* RbNaCdTe2 in I-4m2: HSE06 calculated band gap 1.85 eV
* ScSbCo2O6 in R3, rhombohedral: r2SCAN (remark: not the ground state) calculated band gap 1.35 eV
* AgTlTe in P-6m2, hexagonal: rSCAN calculated band gap 0.00 eV
* TlInK2I6 in R3, rhombohedral: HSE06 calculated band gap 2.06 eV
* YTlTe2 in R-3m: HSE06 calculated band gap 1.15 eV
* VWTiC3 in P3m1, trigonal: HSE06 calculated band gap 0.00 eV
* cubic TiCaO3: PBEsol calculated band gap 1.86 eV [observed: TiCaO3 (Pnma): band gap = 3.51 eV (powder, 295 K, UV-vis)]
* HfAu5 in P-62m: HSE06 calculated band gap 0.00 eV
* PtSiS in Pca2_1, orthorhombic, at 15 GPa: r2SCAN calculated band gap 1.78 eV
* ZnPdMgSr in R3m, rhombohedral: WC calculated band gap 0.00 eV
* Ti2NAs in P6_3/mmc, hexagonal: HSE06 calculated band gap 0.00 eV
* InNi4Sc in F-43m, cubic: WC calculated band gap 0.00 eV
* AlSnInSc in P-1, triclinic: HISS calculated band gap 0.00 eV
* LaBrClI in Pm, monoclinic, +1.12% shear strain between [100] and [010]: r2SCAN calculated band gap 2.99 eV
* Rh6ZnGaSn4 in P6/mmm: PBEsol calculated band gap 0.00 eV
* pyrite-type GeN2 in Pa-3: evGW@r²SCAN calculated band gap 4.09 eV
* Sn3Se4 in C2/m, monoclinic: HSE12s+SOC calculated band gap 0.00 eV
* Sn5S2Se2Te in R3m, rhombohedral, +2.4% biaxial strain in the (10-10) plane, other dimensions held: GW (G₀W₀@r²SCAN) (remark: doubtful: the cells may differ in a second way, such as a distortion that only some of them made, so their differences needn't come from the stated change) calculated band gap 0.30 eV
* zinc-blende CdSe in F-43m, cubic, -3% uniaxial strain along [111]: HSE06 calculated band gap 1.42 eV [observed: unstrained CdSe (zincblende, F-43m): band gap = 1.7 eV (300 K)]
* CuGeSb in P2_13, cubic: WC calculated band gap 0.00 eV
* V3CN2 in Ima2: BEEF-vdW calculated band gap 0.00 eV
* In3NPAs in P3m1, trigonal, at 2 GPa: HSEsol calculated band gap 0.00 eV
* Al2CS in P-4m2, tetragonal, +2.25% shear strain between [001] and [110]: HSE06 calculated band gap 1.16 eV
* GaCdAsS in R3m, rhombohedral, +1% biaxial strain in the (0001) plane: GW (G₀W₀@HSE06) calculated band gap 1.71 eV
* BaB2GeO6 in R-3, rhombohedral, -1.5% uniaxial strain along [0001]: HSE06 calculated band gap 6.07 eV
* NSe2O in P-1, triclinic: r²SCAN+D3(BJ) calculated band gap 1.06 eV
* Rb2NbF4 in Fmmm: WC calculated band gap 0.00 eV
* SrBaTeBr2 in P2/m, monoclinic: rVV10 calculated band gap 2.41 eV
* MnNa3H6 in R-3, rhombohedral, -2.4% biaxial strain in the (11-20) plane: TASK calculated band gap 0.00 eV
* Ba4AsSe2Cl in P2/m, monoclinic: HSE06 calculated band gap 1.20 eV
* t-ZrO2, +2% uniaxial strain along [001]: HSE12 calculated band gap 6.29 eV [observed: unstrained ZrO2 (tetragonal, P42/nmc): band gap = 5.8 eV]
* ordered Sr0.5Ca0.5Se3 in P-4, tetragonal, on the lattice of SrCaS6: HISS+SOC calculated band gap 2.02 eV